At the optB88-vdW level, AlAuHf in No. 216 (remark: without LO-TO splitting) shows a highest zone-center phonon frequency of 248 cm-1.
At the EAM (force field) level, CuTi in No. 187 (remark: doubtful: it relaxed to a cell whose proportions differ from the given one's by over 8%; without LO-TO splitting) shows a highest zone-center phonon frequency of 282 cm-1.
According to SevenNet-l3i5 (machine-learned potential), Hf2MgO5 in No. 63 (remark: without LO-TO splitting) has a highest zone-center phonon frequency of 707 cm-1.
According to DFT (PBE), Ga2PSb in P-4m2 (remark: without LO-TO splitting) has a highest zone-center phonon frequency of 302 cm-1.
According to MACE-MPA-0 (machine-learned potential), MoHfN2 in No. 187 (remark: without LO-TO splitting) has a highest zone-center phonon frequency of 437 cm-1.
According to DFT (PBEsol), NaCl-type MgSe ((111) biaxial strain, ε = +2.4%) (remark: without LO-TO splitting) has a highest zone-center phonon frequency of 171 cm-1.
At the optB88-vdW level, Pb2CGe in No. 115 (remark: without LO-TO splitting) shows a highest zone-center phonon frequency of 397 cm-1.
According to DFT (PBEsol), K4Cl3Br in No. 166 (remark: without LO-TO splitting) has a highest zone-center phonon frequency of 188 cm-1.
According to WC, B20 CoSi in No. 198 (remark: without LO-TO splitting) has a highest zone-center phonon frequency of 441 cm-1. Experimentally, it has a highest zone-centre phonon of 423.4 cm⁻¹ (B20 cubic, single crystal, 40 K, inelastic neutron scattering).
According to DFT (PBE), Ga3Nb in No. 139 (remark: without LO-TO splitting) has a highest zone-center phonon frequency of 237 cm-1.
According to MACE-MPA-0 (machine-learned potential), Mn7Co2Fe3 in No. 115 (remark: without LO-TO splitting) has a highest zone-center phonon frequency of 203 cm-1.
At the SevenNet-l3i5 (machine-learned potential) level, CuPt-ordered Ga2PAs (remark: without LO-TO splitting) shows a highest zone-center phonon frequency of 326 cm-1.
According to PET-OMat-S (machine-learned potential), NbCrO4 in No. 65 (remark: without LO-TO splitting) has a highest zone-center phonon frequency of 761 cm-1.
According to DFT-LDA, Al2PAs in No. 160 (remark: without LO-TO splitting) has a highest zone-center phonon frequency of 424 cm-1.
At the DFT-LDA level, ZnSe in No. 225 (remark: without LO-TO splitting) shows a highest zone-center phonon frequency of 91 cm-1. When ZnSe (zincblende, F-43m) is measured, the highest zone-centre phonon is 207 cm⁻¹ (Raman scattering).
According to DFT-LDA, a 2D form of SnO (remark: without LO-TO splitting) has a highest zone-center phonon frequency of 538 cm-1.